Simulation summary

[SevenNet-0 (machine-learned potential)] LiLa2AuO2Te2 (P-4m2, tetragonal) (remark: without LO-TO splitting): highest phonon wavenumber at q = 0 (without LO–TO splitting) = 387 cm^-1
[DFT (PBEsol)] BaSrCo2Ga2Sn4 (Amm2, orthorhombic): DOS near E_F (about ±0.2 eV) = 0.664 states/eV per atom, VRH shear modulus G = 30.13 GPa, Young's modulus E in the Hill approximation = 78.61 GPa, ν_H = 0.305, polycrystalline longitudinal sound velocity = 3.903 km s⁻¹, polycrystalline transverse sound velocity = 2.069 km s⁻¹
[r2SCAN meta-GGA] Ba4BiTeSBr (I-4m2, tetragonal): mass density = 5.070 g/cm³, mean nearest-neighbour distance = 3.337 Å, lattice constant a = 6.893 Å, cell length c = 13.76 Å, average nearest-neighbor distance at the 6-coordinate Ba site = 3.447 Å
[AM05] Li7TaO6 (R3, rhombohedral), [0001] axis strained uniaxially by -1.2%: average volume per atom = 9.3 Å³/atom
[MACE-MPA-0 (machine-learned potential)] CaAlInO4 (P21/m, monoclinic): average volume per atom = 12.8 Å³/atom
[r2SCAN+SOC] SrMgAl4 (P6/mmm, hexagonal): enthalpy of formation = -0.16 eV per atom
[HSE06 hybrid DFT] Ba2Ca4P2SbAs (I4mm, tetragonal): calculated VBM–CBM gap = 2.31 eV
[HSE06 hybrid DFT] Sr3Sb2O8 (R-3m, rhombohedral): electron effective mass m* = 0.40 m_e
[SCAN+rVV10] t-HfO2, -2.4% (100) biaxial strain: average volume per atom = 10.5 Å³/atom; vs experimental value: unstrained HfO2 (P21/c): volume = 11.53 Å³/atom (diffraction)
[DFT (PBEsol)] wurtzite BeS (P63mc), +2% biaxial strain in the (0001) plane, other dimensions held: energy relative to the unstrained structure = 8.264 meV per atom, average of the two in-plane principal stresses (tension taken as positive) = 4.559 GPa
[PBEsol+D3(BJ)] Au2In2Se3S (Pm) (remark: doubtful: it relaxed to a cell whose proportions differ from the given one's by over 8%): electron effective mass m* = 0.26 m_e
[PET-OMat-S+D3(BJ) (machine-learned potential)] ZrS3 (P21/m), -3% uniaxial strain along [010]: energy relative to the unstrained structure = 7.896 meV per atom, tension-positive uniaxial stress = -4.254 GPa
[GW (G0W0 from r2SCAN)] SrCa2SSe2 (Immm, orthorhombic), -1.2% (001) biaxial strain: calculated VBM–CBM gap = 3.69 eV
[HSE06 hybrid DFT] K2Li4BiSb (Pmm2, orthorhombic), [001] axis strained uniaxially by -2.25%: lattice constant a = 4.798 Å, unit-cell edge length b = 7.234 Å, cell length c = 6.451 Å, mass density = 3.238 g/cm³, mean nearest-neighbour distance = 2.961 Å, shortest bond length from K to its first coordination sphere = 3.442 Å
[TASK] LiLaScCd (F-43m, cubic): DOS near E_F (about ±0.2 eV) = 0.970 states/eV per atom, mean carrier speed at the Fermi energy = 2.897 10⁵ m/s
[HISS] Ag2BrICl2 (P1, triclinic): DOS near E_F (about ±0.4 eV) = 0.337 states/eV per atom